Relaxed structures from a DFT study of BP (F-43m) with C on 1.56% of the P sites (6.7×10²⁰ cm⁻³); periodic array of neutral dopants, at the undoped r2SCAN lattice

They can include metastable forms, forms that only their symmetry keeps from distorting, and reference structures, such as a clean host or a free molecule. Many lattices were held, and may come from another functional.

A doped cell (64 B, 1 C and 63 P atoms), relaxed in r2SCAN on the undoped crystal's lattice:
128
Lattice="0 9.0723 9.0723 9.0723 0 9.0723 9.0723 9.0723 0" pbc="T T T"
B 2.251 2.265 0.017
B 4.537 4.535 0.001
B 6.808 6.821 0.017
B 9.075 9.069 0.006
P 3.397 3.4 1.136
P 5.672 5.676 1.136
P 1.097 1.131 1.171
P 7.941 7.975 1.171
B 4.534 2.267 2.269
B 2.251 4.519 2.272
B 6.805 4.539 2.269
B 4.553 6.821 2.272
B 9.075 6.81 2.265
B 11.335 9.069 2.265
B 6.945 9.213 2.409
B 8.932 11.2 2.409
P 3.395 1.134 3.402
P 1.097 3.365 3.405
P 5.669 3.403 3.402
P 3.402 5.67 3.402
P 7.938 5.677 3.402
P 5.707 7.975 3.405
P 10.169 7.975 3.399
C 7.938 10.206 3.402
B 8.932 9.213 4.396
B 6.945 11.2 4.396
B 4.534 0.001 4.535
B 6.804 2.268 4.536
B 4.536 4.537 4.538
B 9.071 4.539 4.535
B 2.269 6.804 4.538
B 6.801 6.81 4.539
B 11.323 6.821 4.533
B 4.542 9.069 4.539
B 11.335 11.344 4.539
B 9.075 13.603 4.539
P 7.935 7.975 5.633
P 5.707 10.203 5.633
P 10.169 10.209 5.633
P 7.941 12.437 5.633
P 5.669 1.134 5.671
P 3.4 3.401 5.669
P 7.938 3.403 5.671
P 1.133 5.668 5.669
P 5.671 5.672 5.669
P 10.205 5.676 5.669
P 3.404 7.939 5.669
P 12.469 7.94 5.669
B 6.805 0.001 6.807
B 4.536 2.27 6.805
B 9.071 2.267 6.807
B 2.268 4.536 6.804
B 6.803 4.537 6.805
B 11.34 4.535 6.804
B 0.001 6.804 6.805
B 4.536 6.804 6.804
B 9.069 6.821 6.787
B 13.609 6.805 6.804
B 2.269 9.071 6.805
B 6.801 9.069 6.798
B 11.323 9.076 6.787
B 4.553 11.337 6.787
B 9.075 11.344 6.798
B 6.808 13.591 6.787
P 7.938 1.134 7.945
P 5.671 3.401 7.94
P 10.205 3.4 7.944
P 3.402 5.67 7.938
P 7.938 5.67 7.938
P 12.474 5.67 7.938
P 1.133 7.939 7.94
P 5.671 7.939 7.936
P 10.205 7.94 7.933
P 14.744 7.94 7.944
P 3.402 10.206 7.938
P 7.938 10.206 7.932
P 12.474 10.206 7.938
P 5.672 12.473 7.933
P 10.205 12.474 7.936
P 7.938 14.743 7.938
B 4.536 4.536 9.072
B 9.069 4.519 9.09
B 2.268 6.804 9.072
B 6.803 6.804 9.072
B 11.34 6.805 9.073
B 4.536 9.071 9.072
B 9.071 9.073 9.07
B 13.626 9.076 9.09
B 6.805 11.34 9.07
B 11.341 11.342 9.072
B 15.874 11.344 9.078
B 9.074 13.609 9.072
P 7.935 3.365 10.243
P 5.671 5.668 10.207
P 10.205 5.665 10.208
P 3.4 7.939 10.207
P 7.938 7.938 10.206
P 12.48 7.94 10.208
P 5.669 10.207 10.206
P 10.207 10.206 10.206
P 14.78 10.209 10.243
P 7.938 12.475 10.206
P 12.477 12.474 10.207
P 10.205 14.745 10.207
B 4.536 6.804 11.339
B 9.071 6.802 11.341
B 6.804 9.072 11.34
B 11.343 9.073 11.341
B 9.073 11.341 11.34
B 13.614 11.344 11.337
B 11.341 13.609 11.339
B 15.874 13.603 11.337
P 7.938 5.664 12.474
P 5.669 7.938 12.475
P 10.207 7.938 12.474
P 7.938 10.206 12.474
P 12.481 10.206 12.474
P 14.78 12.437 12.472
P 10.207 12.475 12.475
P 12.474 14.743 12.475
B 6.805 6.802 13.608
B 9.073 9.072 13.609
B 11.343 11.34 13.608
B 13.626 13.591 13.605
P 7.938 7.938 14.743
P 10.207 10.207 14.743
P 12.48 12.473 14.741
P 14.744 14.737 14.741
